Calculated properties

We ran GGA-PBEsol on NbPdGeSi [Pmn2<sub>1</sub>, No. 31] (remark: without LO-TO splitting) and found that its highest zone-center phonon is 361 cm-1.

When CaLa<sub>2</sub>Ga<sub>3</sub> [P4/mmm, No. 123] is calculated with r²SCAN (remark: without LO-TO splitting), the highest zone-center phonon is 180 cm-1.

We ran GGA-PBEsol on Li<sub>6</sub>NCl<sub>3</sub> [P-3m1, No. 164] (remark: without LO-TO splitting) and found that its highest zone-center phonon is 669 cm-1.

We ran rVV10 on bismuthinite (bismuth sulphide) (+1.2% [010]/[100] shear strain) (remark: without LO-TO splitting) and found that its highest zone-center phonon is 279 cm-1.

We ran HSE on TiMo<sub>7</sub> [P4/mmm, No. 123] (remark: without LO-TO splitting) and found that its highest zone-center phonon is 312 cm-1.

We ran PET-OMat-S (machine-learned potential) on RhAu<sub>2</sub>Zn<sub>4</sub> [I4/mmm, No. 139] (remark: without LO-TO splitting) and found that its highest zone-center phonon is 213 cm-1.

We ran MACE-MPA-0 (machine-learned potential) on Cd<sub>2</sub>YSbO<sub>6</sub> [R3, No. 146] (remark: without LO-TO splitting) and found that its highest zone-center phonon is 669 cm-1.

We ran r²SCAN on CuGePS [R3m] (remark: without LO-TO splitting) and found that its highest zone-center phonon is 408 cm-1.

We ran r²SCAN on W<sub>3</sub>SiGe<sub>5</sub> [C2, No. 5] (remark: without LO-TO splitting) and found that its highest zone-center phonon is 354 cm-1.

When NiPd<sub>2</sub>In<sub>3</sub> [P-3m1, No. 164] is calculated with HSE12s (remark: without LO-TO splitting), the highest zone-center phonon is 172 cm-1.

We ran GGA-PBEsol on BaSrMgWO<sub>6</sub> [F-43m, No. 216] (at p = 7.5 GPa) (remark: without LO-TO splitting) and found that its highest zone-center phonon is 874 cm-1.

When Nb<sub>2</sub>InB<sub>2</sub> [Cmmm, No. 65] is calculated with GGA-PBEsol (remark: without LO-TO splitting), the highest zone-center phonon is 959 cm-1.

We ran PET-MAD-S 1.6 (machine-learned potential) on In<sub>2</sub>GeS [R-3m, No. 166] (remark: without LO-TO splitting) and found that its highest zone-center phonon is 173 cm-1.

When Pb<sub>6</sub>CdSe<sub>7</sub> [I4/mmm, No. 139] is calculated with HSE (remark: without LO-TO splitting), the highest zone-center phonon is 183 cm-1.

In the lab, AlAs (zinc blende, F-43m) at ambient pressure shows a highest zone-centre phonon of 363 cm⁻¹ (Raman). We ran PET-OMAD-S (machine-learned potential) on aluminium arsenide (AlAs) (at p = 6 GPa) (remark: without LO-TO splitting) and found that its highest zone-center phonon is 384 cm-1.

When AgCoZnGa [F-43m, No. 216] is calculated with GGA-PBEsol (remark: without LO-TO splitting), the highest zone-center phonon is 192 cm-1.

When Mg<sub>3</sub>CdTe<sub>4</sub> [P-4m2, No. 115] is calculated with PET-OMAD-S (machine-learned potential) (remark: without LO-TO splitting), the highest zone-center phonon is 274 cm-1.

We ran GGA-PBEsol on InGaBP<sub>3</sub> [P6<sub>3</sub>mc, No. 186] (ε<sub>biax</sub> = -2% in the (0001) plane) (remark: without LO-TO splitting) and found that its highest zone-center phonon is 683 cm-1.

When In<sub>4</sub>Ga<sub>3</sub>N<sub>7</sub> [R3m, No. 160] is calculated with PET-OMAD-S (machine-learned potential) (remark: without LO-TO splitting), the highest zone-center phonon is 667 cm-1.

In experiments on unstrained CdO (rocksalt, Fm-3m), the highest zone-centre phonon is 262 cm⁻¹ (infrared measurements). When CdO [Fm-3m] (-1.2% biaxial strain in the (001) plane) is calculated with GGA-PBEsol (remark: without LO-TO splitting), the highest zone-center phonon is 291 cm-1.

When Zr<sub>2</sub>Ta<sub>2</sub>SiGe [Imma, No. 74] is calculated with r²SCAN (remark: without LO-TO splitting), the highest zone-center phonon is 346 cm-1.

We ran HSE on BaSr2CaSe4 [P2/m] (remark: without LO-TO splitting) and found that its highest zone-center phonon is 187 cm-1.

We ran GGA-PBEsol on GaSbNAs [Pmn2<sub>1</sub>, No. 31] (remark: without LO-TO splitting) and found that its highest zone-center phonon is 515 cm-1.

We ran r²SCAN on Cd<sub>2</sub>YBiO<sub>6</sub> [R3, No. 146] (remark: without LO-TO splitting) and found that its highest zone-center phonon is 634 cm-1.